Simulation summary

Calculations on VLiSiO4 (Cmcm, no. 63) with r2SCAN yield a net magnetic moment of 0.00 μB/atom. Calculations on Mn6VSbO12 (C2/m, no. 12) with r2SCAN yield a net magnetic moment of 1.30 μB/atom. With PW91, we obtain for MoFeNi2 (P4/mmm, no. 123) a net magnetic moment of 0.85 μB/atom. Calculations on a sheet of CdCoBr4 with HSE06 yield a net magnetic moment of 0.50 μB/atom. Calculations on Ga3Cd2CoHo (P-4m2, no. 115) (+1.5% (001) biaxial strain) with PBE yield a net magnetic moment of 0.52 μB/atom. Calculations on SnGaFe6 (P4/mmm, no. 123) ([100]–[001] shear strain: +0.75%) with PBEsol yield a net magnetic moment of 1.68 μB/atom. Calculations on cubic perovskite FeSrO3 with PBE+U yield a net magnetic moment of 0.80 μB/atom. As measured, it has a saturation moment per atom of 0.7 μB (in a saturating field, 4 K, pulsed-field magnetization along [111]). With PBE, we obtain for NiCoHfSi2 (I-4m2, no. 119) (-1.5% (100) biaxial strain) a net magnetic moment of 0.16 μB/atom. With LDA+U, we obtain for TiVO4 (Cmmm) a net magnetic moment of 0.17 μB/atom. Calculations on WNb2Mo3Co7 (R3m) (-0.75% biaxial strain in the (11-20) plane) with PBEsol yield a net magnetic moment of 0.13 μB/atom. With optB88-vdW, we obtain for B2 MnPd (Pm-3m) (remark: not the ground state) a net magnetic moment of 2.20 μB/atom. Calculations on ScFe3Mn3Sn6 (P6mm) (+0.75% biaxial strain in the (0001) plane) with PBE yield a net magnetic moment of 1.08 μB/atom. Calculations on CuC2N2Se2 (P-1) (on the lattice of CuC2N2S2) with LDA yield a net magnetic moment of 0.00 μB/atom. With PBEsol, we obtain for ZnAgMn6N2 (P4/mmm, no. 123) (uniaxially strained by +2.4% along [100], zero transverse strain) a net magnetic moment of 1.11 μB/atom. With PBE, we obtain for VMoS3Se (P3m1, no. 156) a net magnetic moment of 0.13 μB/atom. With PBE+U, we obtain for CaNi2Nb2O7 (I4/mmm) a net magnetic moment of 0.18 μB/atom.